Computed values

We ran mBEEF on Sr4O3 (R-3m, no. 166) (at 4 GPa) and found that its V/N is 20.4 Å3/atom.
When Ti3MoAl2 (Cmmm, no. 65) (+1.5% biaxial strain in the (100) plane) is calculated with PET-MAD-S 1.6 (machine-learned potential), the V/N is 16.3 Å3/atom.
When TiBi (Pm-3m, no. 221) is calculated with rMS-RPBEl, the V/N is 21.6 Å3/atom.
We ran MACE-MPA-0 (machine-learned potential) on ordered PbCdS0.5Se1.5 (Cm, no. 8) and found that its V/N is 25.9 Å3/atom.
Experimentally, Co2N (Pnnm) has a volume of 9.52 Å³/atom (diffraction). When dicobalt nitride (Pnnm, no. 58) is calculated with SevenNet-l3i5 (machine-learned potential), the V/N is 9.2 Å3/atom.
We ran PBEsol on ordered Hf0.25Zr0.5Ti0.25O2 (C222, no. 21) (-3% biaxial strain in the (010) plane) and found that its V/N is 13.1 Å3/atom.
When Zn2SnPbAs2Sb2 (Fmm2) is calculated with r²SCAN, the V/N is 29.1 Å3/atom.
We ran r²SCAN on AgScSiSe4 (I-4, no. 82) and found that its V/N is 26.1 Å3/atom.
We ran r²SCAN on monoclinic Cu2SiS3 (at 10 GPa) and found that its V/N is 15.9 Å3/atom.
We ran optB88-vdW on Zn3SnO (Pm-3m, no. 221) and found that its V/N is 16.0 Å3/atom.
We ran rev-vdW-DF2 on Ta2Sn3Te10 (P-3m1, no. 164) (+2% biaxial strain in the (0001) plane) and found that its V/N is 30.3 Å3/atom.
We ran LDA on Pd8Ge (I4/mmm, no. 139) and found that its V/N is 14.1 Å3/atom.
We ran r²SCAN on Mg4WTe3O16 (C2, no. 5) and found that its V/N is 10.9 Å3/atom.
Experiment gives La2Si2O7 (P-1) a volume of 13.17 Å³/atom (diffraction). We ran HSE06 on lanthanum pyrosilicate (C2/m, no. 12) and found that its V/N is 14.7 Å3/atom.
We ran EAM (force field) on TiAgAl3 (P3m1, no. 156) (at 5 GPa) and found that its V/N is 18.4 Å3/atom.
We ran PET-OMAD-S (machine-learned potential) on Ge2Sn3C3 (Pm, no. 6) (+1.5% uniaxial strain along [100]) and found that its V/N is 17.7 Å3/atom.
When ordered HfS0.5Se1.5 (P3m1, no. 156) (-1% biaxial strain in the (0001) plane) is calculated with rev-vdW-DF2, the V/N is 23.7 Å3/atom.
When AuCu3Sn4 (C2/m, no. 12) (-1.6% biaxial strain in the (100) plane) is calculated with PBEsol, the V/N is 19.0 Å3/atom.
When SrCaPdNiAs4 (P1, no. 1) (+1% uniaxial strain along [100]) is calculated with r²SCAN, the V/N is 20.5 Å3/atom.
When molybdenum diphosphide (C2/m, no. 12) is calculated with r²SCAN, the V/N is 14.6 Å3/atom.
When CsCuF6 (R-3) (+1% biaxial strain in the (10-10) plane) is calculated with PET-OMAD-S (machine-learned potential), the V/N is 16.8 Å3/atom.
We ran OFR2 on Sc2FeIn (P4/mmm, no. 123) and found that its V/N is 18.2 Å3/atom.
When HfTa2C (Cmmm, no. 65) (+1% uniaxial strain along [100]) is calculated with r²SCAN, the V/N is 16.1 Å3/atom.
We ran PBEsol on Mg3La2O6 (R3m, no. 160) and found that its V/N is 15.1 Å3/atom.